compound  symmetry  theory  result  experimental value
Li4BaP2  R-3m, rhombohedral  AFQMC on cohesion (against r2SCAN)  AFQMC correction to the cohesive energy 0.07 eV/atom  -
wurtzite ZnTe  P63mc, hexagonal  HSE  calculated bandgap energy 2.35 eV  ZnTe (P63mc): band gap = 2.3 eV (nanostructure, micro-photoluminescence of single nanowires at room temperature)
KAuHg  Imma, orthorhombic  r²SCAN  E_form -0.29 eV/atom  -
tetragonal Heusler Rh2FeSb  -  GGA-PBE  total magnetic moment per atom 0.85 μB/atom  Rh2FeSb (phase not stated): saturation moment per atom = 0.7 μB (77 K, in 7 kOe)